Experiment gives MoSi2 (I4/mmm) a C33 of 514.5 GPa, a C44 of 207 GPa (C11b, single crystal, 0 K values) and a C66 of 200 GPa (C11b, single crystal, 0 K values). With revPBE, we obtain for α-moly disilicide [I4/mmm, #139] an elastic stiffness coefficient c33 of 484 GPa, an elastic stiffness coefficient c44 of 191 GPa and an elastic stiffness coefficient c66 of 185 GPa.